HSE06+D3(BJ) gives C$_{26}$H$_{10}$F$_{4}$S$_{4}$ in P2$_{1}$/c, No. 14 (at 1 GPa) a calculated band gap of 2.64 eV.
HSE06+D3(BJ) predicts that 1T-NbTe2 in P-3m1 (-1.6% uniaxial strain along [11-20]) has a calculated band gap of 0.00 eV. In experiments on unstrained NbTe2 (C2/m), the band gap is 0 eV (a metal, no gap).